AgAlO₂ (silver aluminate) [P6₃/mmc, No. 194] by r2SCANh -> volume 11 Å³/atom; vs measured: volume = 11.09 Å³/atom (diffraction)
Bi₇CoAl₈(BO₃)₁₆ [C2, No. 5] by r2SCAN -> volume 13 Å³/atom
KBa2Pd [P-3m1] by r2SCAN+rVV10 -> volume 52 Å³/atom
In₅As₃S₃ [Pmm2, No. 25] by r2SCAN -> volume 29 Å³/atom
InSiSe₃ [R3̄, No. 148] by r2SCAN -> volume 26 Å³/atom
MgPt [P2₁3, No. 198] by r2SCAN -> volume 16 Å³/atom
YGa₇N₈ [Cm, No. 8] by r2SCAN -> volume 12 Å³/atom
BiSc₃(BO₃)₄ [R32, No. 155] by r2SCAN+rVV10 -> volume 11 Å³/atom